Calculated properties

With HSE, we obtain for wurtzite CdSe (P63mc) (-1.2% biaxial strain in the (0001) plane) a calculated smallest direct gap of 1.157 eV. Measurements on unstrained CdSe (hexagonal, P63mc) find a band gap of 1.7 eV.
Calculations on 2H-tungsten disulfide (P6_3/mmc) with DFT-LDA yield a volume of 17.2 Å³ per atom. As measured, WS2 (P63/mmc) has a volume of 17.68 Å³/atom (diffraction).
With GGA-PBE, we obtain for AlN (Fm-3m) a formation energy of -1.25 eV per atom. When AlN (P63mc) is measured, the formation enthalpy is -75.6 kcal/mol, or -1.64 eV/atom (single crystal, 298.15 K, oxygen combustion calorimetry).
With r²SCAN, we obtain for tiemannite (mercury selenide) a shear modulus (Hill average) of 13.62 GPa, a Young's modulus (Hill average) of 37.46 GPa, an elastic constant C11 of 59.46 GPa, an elastic constant C12 of 45.47 GPa, an elastic constant C44 of 21.23 GPa and a Poisson's ratio (Hill average) of 0.376. In the lab, HgSe (F-43m) shows a shear modulus of 14.8 GPa (isotropic average of measured elastic constants), a C11 of 62.2 GPa (ultrasonic wave velocities), a C12 of 44 GPa (cubic), a C44 of 22 GPa (at 300 K, by pulse-echo sound-velocity measurements) and a Poisson's ratio of 0.361 (isotropic average of measured elastic constants).
Calculations on MoV3O8 (C2/m) ((001) biaxial strain, ε = +0.75%) with SevenNet-l3i5 (machine-learned potential) yield a volume of 10.8 Å³ per atom.
With PET-OMat-S (machine-learned potential), we obtain for TaMoCo2 (Cmmm) (shear strain of +1.2% between the [001] and [100] directions) (remark: without LO-TO splitting) a highest zone-center phonon of 242 cm⁻¹.
Calculations on Pb2GeSn (R3m) with GGA-PBE yield a bulk modulus of 33 GPa.
Calculations on Cd3HgSTe3 (Pm) with r²SCAN yield a volume of 32.8 Å³ per atom.
Calculations on ordered CdS0.5Te0.5 (P3m1) (+0.5% strain applied along the [11-20] axis) with PET-OMAD-S+D3(BJ) (machine-learned potential) yield a volume of 28.3 Å³ per atom.
With r²SCAN, we obtain for ordered Mg0.5Zn0.5Te (R3m) a calculated band gap of 1.99 eV.
With MACE-MPA-0 (machine-learned potential), we obtain for TaMo2 (I4/mmm) a formation energy of -0.16 eV per atom.
Calculations on Bi2AuCuS4 (Pm) (+1.5% biaxial strain parallel to (001), zero out-of-plane strain) with MACE-MPA-0 (machine-learned potential) yield an energy relative to the unstrained cell of 4.222 meV/atom and a mean in-plane stress, positive in tension of 1.853 GPa.
Calculations on InAl5N5Sb (P3m1) ((0001) biaxial strain, ε = -2%) with r²SCAN yield a calculated band gap of 0.00 eV.
With DFT-LDA, we obtain for SnMgO2 (P4mm) (remark: doubtful: the cell is unstable against strain in DFT) an elastic constant C11 of 103.8 GPa, an elastic constant C12 of 84.63 GPa, an elastic constant C13 of 11.74 GPa, an elastic constant C33 of 19.46 GPa and an elastic constant C44 of -5.92 GPa.
With HSE, we obtain for Cu3AgI4 (P-43m) a calculated band gap of 2.51 eV.
With DFT-LDA, we obtain for NbWV2S8 (P-6m2) (↑↓↑↓ spin stacking of (0001) planes) a density of states within about 0.4 eV of the Fermi level of 0.557 states/eV per atom and a largest spin moment on one atom of 0.006 μB.
Calculations on CoCu (C2/m) with EAM (force field) yield a volume of 11.5 Å³ per atom.
With HSE06@PBE, we obtain for vacancy-ordered double perovskite Rb2SnBr6 (Fm-3m) (-2.25% biaxial strain in the (001) plane, other dimensions held) a calculated band gap of 2.13 eV.
Calculations on BiSbSeTe2 (R3m) (at 1.5 GPa) with HSE06@PBE (remark: doubtful: the gap is so narrow that the bands may be crossed or inverted) yield a calculated band gap of 0.03 eV.
With rev-vdW-DF2, we obtain for ZnCu2SnO4 (P4mm) (pressurized to 1.5 GPa) a change in volume of -5.045 %.
With GGA-PBEsol, we obtain for C36 NbCo2 (pressurized to 10 GPa) a density of states within about 0.4 eV of the Fermi level of 1.429 states/eV per atom.
Calculations on NbW2CN2 (Cm) ((001) biaxial strain, ε = +0.75%) with WC yield a density of states within about 0.2 eV of the Fermi level of 0.304 states/eV per atom.
With GGA-PBE, we obtain for HgZn7SeTe7 (Pm) a hole mass (harmonic mean over directions) of 0.179 m_e.
Calculations on IrRhAl2 (P4/mmm) (+2% biaxial strain parallel to (001), zero out-of-plane strain) with GGA-PBEsol yield a lowest optical phonon at the zone centre (negative if imaginary) of 114.9 cm⁻¹.
Calculations on Cs2PtAuO6 (Fm-3m) (at 15 GPa) with GGA-PBE yield a density of states within about 0.2 eV of the Fermi level of 0.971 states/eV per atom.
Calculations on Ba2ZrTaO6 (P4/mmm) (+2% uniaxial strain along [100], other dimensions held) with GGA-PBE yield a mean distance to the nearest neighbour of 2.251 Å, a shortest distance from O to its first shell of neighbours of 2.029 Å and a longest distance from O to its first shell of neighbours of 2.158 Å.
Calculations on Ba2ZrSnO6 (Fm-3m) (-1.5% strain applied along the [111] axis) with rigid-ion Morse (force field) yield a volume of 14.3 Å³ per atom.
Calculations on a sheet of VSe2 (+2% biaxial strain in its plane) with GGA-PBE yield a lowest optical phonon at the zone centre (negative if imaginary) of 113.1 cm⁻¹.
Calculations on RuPd (Pm-3m) with SevenNet-0 (machine-learned potential) yield a volume of 14.6 Å³ per atom.
With rev-vdW-DF2, we obtain for MoVS4 (P-6m2) (pressurized to 1 GPa) a change in volume of -2.082 %.
With GGA-PBE, we obtain for rock salt europium telluride a largest spin moment on one atom of 6.617 μB, a Poisson's ratio (Hill average) of 0.218, a longitudinal speed of sound in a polycrystal of 3.132 km/s, a transverse speed of sound in a polycrystal of 1.880 km/s and an elastic Debye temperature of 190.0 K. Measurements on it find an ordered moment of 6.94 μB (NaCl type, for Eu, extrapolated to 0 K) and a Debye temperature of 140 K (calorimetric, specific heat).
Calculations on Pt4SSe4Te3 (Pm) (+2.4% shear strain between [010] and [001]) with r2SCAN+D3(BJ) yield a mean distance to the nearest neighbour of 2.539 Å, a shortest distance from Pt to its first shell of neighbours of 2.459 Å and a longest distance from Pt to its first shell of neighbours of 2.658 Å.